First-principles data

wurtzite-stannite copper zinc silicon selenide, H$_{\mathrm{i}}$ defect by the study of a defect (r²SCAN, against HSE06's band edges) → mid-gap defect formation energy in the most favourable chemical-potential limit 1.76 eV
ZnCuAgSiS$_{4}$(120) surface in P2$_{1}$/c by the study of adsorption in HSE06+D4 (starting from r²SCAN's structures) → HSE06-D4 adsorption energy of CO -0.66 eV
gallium vanadate(001) surface in C2/m by DFT-r2SCAN → surface energy per unit area 0.33 J m⁻²
RaTe$_{3}$O$_{9}$(001) surface in P2$_{1}$/m by DFT-r2SCAN → depth of the valence band maximum below the vacuum level in semilocal DFT 5.75 eV, EA (semi-local DFT) 3.34 eV
TaZr$_{2}$Hf$_{3}$C$_{4}$N$_{2}$(001) surface in Pmma, slab: large by DFT-r2SCAN → ΔE_O* (r2SCAN) -0.64 eV
δ-manganese orthogermanate, V$_{\mathrm{O}}$[0] defect, at the O-rich extreme by r²SCAN+U → defect formation energy 4.80 eV
Ir$_{2}$Fe$_{2}$Mg in P4/nmm by DFT-r2SCAN → modulus of rigidity 75 GPa, tensile modulus 188 GPa
Cu$_{2}$Sc$_{6}$O(010) surface in P2$_{1}$/c by r²SCAN+rVV10 → surface energy per unit area 1.66 J m⁻²
Na₃ScCl₆ in #163, no spin by r²SCAN+rVV10 → average volume per atom 24.3 Å^3/atom
Pt$_{3}$Ge in I4/mcm by DFT-r2SCAN → mass per unit volume 17.88 g cm⁻³, formation energy with respect to competing phases 13 meV per atom, atomization energy per atom 5.54 eV per atom, density of states at the Fermi energy 0.17 per eV per atom
aluminum arsenate in Cmmm by DFT-r2SCAN → bulk modulus B$_{0}$ 237 GPa [measured: AlAsO4 (low-quartz type, P3121): bulk modulus 36 GPa (single crystal, single-crystal X-ray diffraction in diamond-anvil cell)]
Cr5Ge3 in Cc by DFT-r2SCAN → bulk modulus B$_{0}$ 76 GPa
HfCaN$_{2}$ in R$\bar{3}$m, V$_{\mathrm{N}}$[0] defect, at the N-rich extreme by DFT-r2SCAN → defect formation energy 3.61 eV
SnPtTe in Pca2$_{1}$ by r²SCAN+rVV10 → total magnetic moment per atom 0.00 μB per atom
NiCo$_{5}$Sc$_{2}$B in I4mm by DFT-r2SCAN → modulus of rigidity 58 GPa, tensile modulus 158 GPa
CdCo$_{3}$N(100) surface in Pm$\bar{3}$m by DFT-r2SCAN → surface energy per unit area 1.54 J m⁻²
GdNaCs$_{2}$HF$_{5}$(10$\bar{1}$4) surface in P3m1 by DFT-r2SCAN → surface energy per unit area 0.36 J m⁻²
YNi4Ru in Cmmm, (100) surface by DFT-r2SCAN → E$_{vac}$ − E$_{F}$ 4.18 eV
Pb$_{2}$Sb$_{3}$O$_{9}$Cl in R$\bar{3}$ by HSE06+D3 → total magnetic moment per atom 0.00 μB per atom
Sn$_{3}$Mg$_{2}$Ba$_{3}$(010) surface in Cmcm, alternative slab cut by DFT-r2SCAN → E$_{vac}$ − E$_{F}$ 1.84 eV
PdCoFe$_{6}$ in P4/mmm by DFT-r2SCAN → formation energy per atom -0.09 eV per atom
Al$_{3}$Ga$_{5}$SiO$_{14}$ in R3 by DD-r²SCANH with spin-orbit coupling → calculated band gap E$_{g}$ 7.14 eV
orthorhombic Hf₃UC₄ in Cmmm, no. 65, (021) facet by DFT-PBEsol → E$_{vac}$ − E$_{F}$ 3.22 eV
ZrRu4Ga3 in R-3m by DFT-r2SCAN → bulk modulus B$_{0}$ 215 GPa
copper(II) chromate(1$\bar{1}$1) surface in P$\bar{1}$ by r²SCAN+U+rVV10 → surface energy per unit area 0.40 J m⁻²
Zn$_{3}$Hg$_{3}$Se$_{4}$S$_{2}$ in C2 by r²SCAN+rVV10 → average volume per atom 23.8 Å^3/atom
Y$_{7}$Li$_{3}$Ge$_{2}$S$_{8}$ in P1 by DFT-r2SCAN → average volume per atom 22.1 Å^3/atom
Al$_{4}$Gd$_{3}$SiO$_{11}$N in F222 by DFT-HSE06 → calculated band gap E$_{g}$ 3.84 eV
ordered In$_{0.8}$Ga$_{0.2}$As in R3m by DFT-HSE06 → calculated lowest direct bandgap 0.36 eV, calculated band gap in the presence of spin-orbit coupling 0.23 eV [measured: In0.8Ga0.2As (alloy, zinc blende, F-43m): band gap 0.56 eV (film, 77 K, photoluminescence)]
Na$_{4}$Al$_{3}$Ge$_{3}$O$_{14}$N in Cc by derived from HSE06, and from the study of self-trapping (r²SCAN, with the carrier's self-interaction removed), with any spin-orbit correction → calculated conduction band minimum relative to the small hole polaron level, with any spin-orbit correction to E$_{g}$ 1.72 eV
Cu$_{5}$PdSb$_{3}$ in Pmmn by DFT-r2SCAN → average volume per atom 16.5 Å^3/atom
Cr$_{2}$CN in P$\bar{6}$m2 by DFT-r2SCAN → bulk modulus B$_{0}$ 365 GPa